Calculated properties

1. MgZnS2 in P-4m2: PET-OMat-S (machine-learned potential) atomic volume 21.6 Å³ per atom
2. Ba2CaB2O6 in C2/m: PBEsol atomic volume 13.6 Å³ per atom [expt.: volume 13.76 Å³/atom (diffraction)]
3. trigonal CuAuSb₂ in P-3m1: PET-OMat-S (machine-learned potential) atomic volume 22.1 Å³ per atom
4. trigonal AlIn₂AsSb₂ in P3m1: PBE atomic volume 32.0 Å³ per atom
5. orthorhombic TiSiGe in F222: PBEsol atomic volume 14.6 Å³ per atom
6. cubic ordered GaSb₀.₂₅P₀.₇₅ in P-43m: PET-OMat-S (machine-learned potential) atomic volume 23.0 Å³ per atom
7. monoclinic Al₃Ir in C2/m: PBEsol atomic volume 14.5 Å³ per atom
8. tetragonal CdAg₂NI in P4/mmm: PBEsol atomic volume 19.0 Å³ per atom